First-principles data

| Compound | Symmetry | Case | Functional | Remark | Result | measured |
|---|---|---|---|---|---|---|
| Mn3Si | Pmmn | - | DFT (PBEsol) | doubtful: two programs disagree under PBEsol | density of states within about 0.4 eV of the Fermi energy 0.996 states/eV per atom; spin polarization ratio near the Fermi energy -2.50 %; max. atomic spin moment ms 1.817 μ_B | Mn3Si (DO3, Fm-3m): ordered moment 1.7 μB (for Mn, B site, neutron diffraction) |
| monoclinic AlCuTi2 | P21/m | - | r2SCAN meta-GGA | - | lattice parameter a 5.653 Å; b 2.879 Å; unit-cell parameter c 7.961 Å; D_calc 5.090 g cm⁻³; average nearest-neighbor distance 2.625 Å; β angle of the conventional unit cell 110.3 ° | - |
| monoclinic ZnY6Te3S2 | C2/m | Cl at the S position (Cl_S), 1 in every 6 substituted | DFT (PBEsol) | - | density of states within about 0.4 eV of the Fermi energy 0.456 states/eV per atom | - |
| tetragonal Al3NiRh2(110) | P4/mmm | t_film = 4.2 Å | PET-MAD-S 1.6 (machine-learned potential) | - | surface energy per unit area 2.03 J m⁻² | - |
| LaAg2Sn2 | P4/nmm | - | r2SCAN meta-GGA | - | formation energy -0.46 eV atom⁻¹ | - |
| RuCo2Ni3Al6 | I4mm | neutral Co-on-Ni antisite (site 3 of 3), 24-atom cell, from the pure elements | rev-vdW-DF2 | doubtful: it includes the strain energy of another functional's geometry | defect formation energy 0.07 eV | - |
| CrRhAs | P31m | Cu substituting for Cr, 1 in 9 | DFT (PBEsol) | not the ground state | density of states within about 0.4 eV of the Fermi energy 0.781 states/eV per atom; spin polarization ratio near the Fermi energy 27.34 %; net spin magnetic moment per cell 26.75 μ_B; max. atomic spin moment ms 3.170 μ_B | - |
| trigonal Co5Fe3(11-20) | P3m1 | t_film = 6.1 Å | DFT (PBEsol) | - | surface energy per unit area 2.84 J m⁻² | - |
| monoclinic Al2In2Au2AgCuTe8 | C2 | - | r2SCAN meta-GGA | doubtful: the gap is so narrow that the bands may be inverted | effective mass of electrons 0.05 m_0 | - |
| triclinic CoFe5 | P-1 | - | SevenNet-0 (machine-learned potential) | - | isotropic shear modulus μ (Hill approximation) 38.69 GPa; polycrystalline Young's modulus (Hill) 105.9 GPa; Poisson's ratio (Voigt–Reuss–Hill average) 0.369; longitudinal sound speed in the polycrystalline material 4.773 km s⁻¹; transverse sound velocity vt of the polycrystalline aggregate 2.175 km s⁻¹; Debye characteristic temperature from elastic data 323.9 K | - |
| MgY2HfO6 | R3 | S substituting for O (site 1 of 2), 1 in 24 | r2SCAN+D3(BJ) | - | energy of substitution 4.12 eV | - |
| orthorhombic Ti3WO8 | Immm | - | HSE12s | - | net spin moment 0.17 μ_B/atom | - |
| tetragonal GaIn2Zr | I4/mmm | - | r2SCAN meta-GGA | - | lattice parameter a 4.106 Å; unit-cell parameter c 9.787 Å | - |
| YAlSi2 | P-3m1 | neutral Si vacancy (4-fold site), 32-atom cell | HSE06 hybrid DFT | - | density of states within about 0.4 eV of the Fermi energy 0.273 states/eV per atom | - |
| tetragonal PtFeSc2(110) | P4/mmm | t_film = 4.5 Å | DFT (PBEsol) | - | density of states within about 0.2 eV of the Fermi energy 0.904 states/eV per atom | - |
| rhombohedral CaB2SiO6 | R-3 | S at the O position (S_O), 16.7% S doping | evGW@r2SCAN | - | calculated largest eigenvalue gap in the neighborhood of the Fermi level 7.155 eV; calculated ε(lowest unoccupied) − ε(highest occupied) 7.155 eV | - |
| orthorhombic Co2IrW(110) | Cmcm | t_film = 9.1 Å | optB88-vdW | doubtful: it includes the strain energy of another functional's geometry | surface energy per unit area 3.05 J m⁻² | - |
| tetragonal ordered Cd0.25Zn0.75S | P-4m2 | Sb at the Zn position (Sb_Zn) (site 1 of 2), 1 in every 12 substituted | r2SCAN+D3(BJ)-ATM | - | calculated largest eigenvalue gap in the neighborhood of the Fermi level 0.553 eV; calculated ε(lowest unoccupied) − ε(highest occupied) 0.351 eV | Cd0.25Zn0.75S (alloy, P63mc): band gap 3.2 eV (film, optical absorption) |
| La4PoTe3 | Pm-3m | - | BEEF-vdW | - | formation energy -1.48 eV atom⁻¹ | - |
| monoclinic Ta2Zn3O8 | C2/c | Sn at the Ta position (Sn_Ta), 1 in every 4 substituted | DFT (PBEsol) | - | net spin magnetic moment per cell 0.999 μ_B; max. atomic spin moment ms 0.194 μ_B | - |
| tetragonal Au5Ba2As3 | P-4m2 | neutral missing Au atom (v_Au) (site 4 of 4), supercell of 30 atoms | r2SCAN meta-GGA | - | density of states within about 0.4 eV of the Fermi energy 0.255 states/eV per atom | - |
| tetragonal GaRh2LaGe | I4mm | Al at the Ga position (Al_Ga), 1 in every 5 substituted | r2SCAN meta-GGA | - | energy of substitution -0.12 eV | - |
| monoclinic ScBaTe3(110) | C2/m | t_film = 11.0 Å | TASK | - | ionization energy 4.04 eV | - |
| hexagonal GaScMg | P-62m | - | HSE06 hybrid DFT | doubtful: it includes the strain energy of another functional's geometry | formation energy -0.47 eV atom⁻¹ | - |
| monoclinic InPd2(110) | C2/m | t_film = 11.1 Å | HSE06 hybrid DFT | doubtful: it includes the strain energy of another functional's geometry | surface energy per unit area 1.43 J m⁻² | - |
| monoclinic Sn5Mg3O8 | Pm | neutral missing Sn atom (v_Sn) (site 3 of 5), supercell of 32 atoms | r2SCAN+D3(BJ) | - | average outward displacement of the defect's nearest neighbors 0.504 Å; maximum change in position of a host atom 1.348 Å | - |
| triclinic AlGa7SiAs7 | P1 | dopants close together | r2SCAN meta-GGA | - | minimum distance between the two silicon atoms 3.967 Å | - |
| tetragonal AgPd14Nb | P4/mmm | neutral missing Pd atom (v_Pd) (site 3 of 5), supercell of 32 atoms | HSE06 hybrid DFT | - | density of states within about 0.4 eV of the Fermi energy 0.716 states/eV per atom | - |
| cubic ordered Hg0.75Zn0.25S | P-43m | Cd at the Zn position (Cd_Zn), 1 in every 4 substituted | rVV10 | - | calculated ε(lowest unoccupied) − ε(highest occupied) 0.000 eV | - |
| tetragonal ordered InAs0.2Sb0.8(100) | I-4 | t_film = 10.2 Å | DFT (PBEsol) | doubtful: the cells may differ in a second way, such as a distortion that only some of them made, so their differences needn't come from the stated change | ionization energy 4.86 eV | - |
| tetragonal BiY2O2 | I4/mmm | S at the O position (S_O), 1 in every 10 substituted | DFT-LDA | - | density of states within about 0.4 eV of the Fermi energy 0.140 states/eV per atom | - |
| trigonal PtTiS4 | P-3m1 | - | optB88-vdW | - | calculated ε(lowest unoccupied) − ε(highest occupied) 0.078 eV | - |